Computed values

* LiBiW2O8 (P2/c): r2SCANh average volume per atom 12.6 Å³/atom
* Br₆InNaRb₂ (Fm-3m, No. 225): r2SCAN+rVV10 average volume per atom 32.9 Å³/atom
* CuGaNa₂P₂ (Ibam, No. 72): r2SCAN+rVV10 average volume per atom 17.9 Å³/atom
* Fe₆Pt₆Sc (C2/m, No. 12): DFT (r2SCAN) average volume per atom 14.4 Å³/atom
* Na3Bi (P63/mmc): r2SCAN+rVV10 average volume per atom 28.9 Å³/atom
* LiLa2TaO6 (P21/c): DFT-PBE average volume per atom 13.3 Å³/atom
* CsLiWO4 (I-4): r2SCAN+rVV10 average volume per atom 20.0 Å³/atom
* BaMnSb₂ (I4/mmm, No. 139): DFT-PBE average volume per atom 30.5 Å³/atom [lab value: volume 31.22 Å³/atom (diffraction)]